MoO3-II (P2_1/m, No. 11) by DFT-PBE -> theoretical lowest direct bandgap 2.396 eV; vs lab value: MoO3 (orthorhombic alpha-MoO3, Pnma): smallest direct gap 3.2 eV (nanostructure, diffuse reflectance spectroscopy)
RuPdGe (P4/nmm, No. 129) by DFT-PBE -> net spin moment 0.17 μB per atom
SrCeO3 (P3m1, No. 156), (0001) in-plane biaxial strain of -4.5%, no out-of-plane cell relaxation by DFT-PBE -> lowest q = 0 optical phonon frequency ν_opt (minus sign if imaginary) 117.7 1/cm, average high-frequency dielectric constant 5.637, directionally averaged long-wavelength refractive index 2.374, double refraction (ne − no) -0.173
Al4TeSe2S (P3m1, No. 156) by PBE+D3(BJ) (remark: doubtful) -> cell length c 16.27 Å
ordered Ge0.25Si0.75 (Cm, No. 8), uniaxially strained by -0.5% along [100] by DFT-PBEsol -> maximum distance from Si to its first-shell neighbors 2.409 Å, avg. transverse strain εT 0.106 %
Zr2TiN3 (P2/m) by PET-MAD-S 1.6 (machine-learned potential) -> VRH shear modulus G 137.5 GPa, E_Hill 342.6 GPa, ω_max(Γ) of the simulation cell 565.2 1/cm, energy relative to the P21/m ordering 9.012 meV/atom
Mg3B2MnO8 (Pmc21) by DFT-r2SCAN -> net spin moment 0.21 μB per atom
InGaSSe (P-6m2, No. 187), uniaxially strained by -1% along [0001] by HSE06@PBE -> theoretical lowest direct bandgap 1.272 eV
MnS (R-3m, No. 166), ε_biax = +0.8% in the (0001) plane by SevenNet-0 (machine-learned potential) -> average volume per atom 17.0 Å³/atom; vs lab value: unstrained MnS (F-43m): volume 21.95 Å³/atom (diffraction)
BeSnAs2 (R3m, No. 160) by PET-MAD-S 1.6 (machine-learned potential) -> lowest q = 0 optical phonon frequency ν_opt (minus sign if imaginary) 61.68 1/cm
Sn3GeO8 (C2/m), -2.4% uniaxial strain along [010], other dimensions held by PBE0@PBE -> theoretical VBM–CBM gap 3.81 eV
Ga3P2As (I-4m2, No. 119) by DFT-PBEsol -> average volume per atom 20.9 Å³/atom